SrMgCuSi2 (I-4m2, tetragonal) (using the SrMgAuSi2 cell parameters) was studied in r²SCAN, where its ρ_ph(300 K) in the ab plane equals 14.10 uOhm cm, its phonon-induced electrical resistivity in the c direction at 300 K equals 16.45 uOhm cm, its λ_e-ph equals 0.230 and its electronic mean free path ℓ at 300 K equals 15.06 nm. Within DFT-LDA, Ca2Zn3O5 (R3m, rhombohedral) is found to have an average volume per atom of 13.5 Å³ per atom. In the lab, unstrained GeO2 (P42/mnm) shows a static permittivity of 14.5 (single crystal, in the basal plane, infrared reflectance). Within GGA-PBEsol, argutite (germanium dioxide) (+2% uniaxial deformation along [110]) is found to have a total (electronic + ionic) dielectric constant of 15.1. Mg3Cu2In (P4/mmm) was studied in r²SCAN, where its DOS near E_F (about ±0.2 eV) equals 0.289 states/eV per atom, its direction-averaged Drude plasma frequency equals 7.888 eV, its ab-plane unscreened plasma frequency equals 8.138 eV, its Drude plasma frequency for light polarized along c equals 7.362 eV, its orientation-averaged ρλ product equals 9.737 10⁻¹⁶ Ω m² and its (ρλ)_ab equals 9.318 10⁻¹⁶ Ω m². Within GGA-PBEsol, Hf2N2Te (P6_3/mmc, hexagonal) is found to have a DOS near E_F (about ±0.2 eV) of 0.105 states/eV per atom, a VRH shear modulus G of 69.53 GPa, an E_VRH of 181.3 GPa, a second-order elastic constant C11 of 257.0 GPa, a second-order elastic constant C12 of 144.1 GPa and a second-order elastic constant C13 of 89.28 GPa. BaGa4Zn3 (P4/mmm, tetragonal) was studied in SG4, where its DOS near E_F (about ±0.2 eV) equals 0.397 states/eV per atom. double perovskite strontium aluminum tantalate (at a pressure of 2 GPa) was studied in HSE, where its theoretical min. direct gap equals 5.227 eV. Within r²SCAN, Ti4NiCu (P4/mmm, tetragonal) is found to have a ρ_ph(300 K) in the ab plane of 26.02 uOhm cm, a phonon-induced electrical resistivity in the c direction at 300 K of 61.03 uOhm cm, a λ_e-ph of 0.393 and an electronic mean free path ℓ at 300 K of 5.702 nm. Within GGA-PBEsol, Ba3Ca (P-6m2) (remark: without LO-TO splitting) is found to have a highest Γ-point phonon frequency of 113 1/cm. Within GGA-PBEsol, MnPd2PtO6 (Cmmm) (+1.5% biaxial strain in the (001) plane, other dimensions held) (remark: doubtful) is found to have a ΔE vs. the undeformed cell of 5.959 meV per atom and an average in-plane normal stress (+ tensile, − compressive) of 5.375 GPa. AlBP2 (Pmn2_1, orthorhombic) (+2.4% strain along the [001] axis, no transverse cell relaxation) was studied in r²SCAN, where its ΔE vs. the undeformed cell equals 6.418 meV per atom and its uniaxial stress σ (positive in tension) equals 5.447 GPa. Within r²SCAN+D3(BJ), ScI3 (scandium iodide) (R-3, rhombohedral) (+1.5% isotropic strain within the (0001) plane) is found to have a ΔE vs. the undeformed cell of 2.167 meV per atom and an average in-plane normal stress (+ tensile, − compressive) of 0.590 GPa. Within GGA-PBEsol, Fe3Ga (Immm, orthorhombic) (+1% uniaxial deformation along [010]) is found to have a theoretical band gap E_g of 0.00 eV. MnFePt2 (I-4m2, tetragonal) was studied in HSE, where its theoretical band gap E_g equals 0.00 eV. Fr4Au4Se3S (Imm2, orthorhombic) (at a pressure of 3 GPa) was studied in HSE, where its theoretical band gap E_g equals 2.46 eV. In the lab, KTaO3 (Pm-3m) shows a shear modulus of 124 GPa, a Young's modulus of 316 GPa and a Poisson's ratio of 0.27. KTaO3 (potassium tantalate) (R-3, rhombohedral) was studied in PET-OMAD-S (machine-learned potential), where its VRH shear modulus G equals 32.37 GPa, its E_VRH equals 84.85 GPa, its energy difference ΔE with respect to the Pm-3m phase equals 48.71 meV per atom, its Poisson's ratio ν_H in the Hill approximation equals 0.311, its polycrystalline longitudinal elastic wave velocity v_l equals 4.470 km/s and its speed of sound (shear waves, polycrystal) equals 2.343 km/s.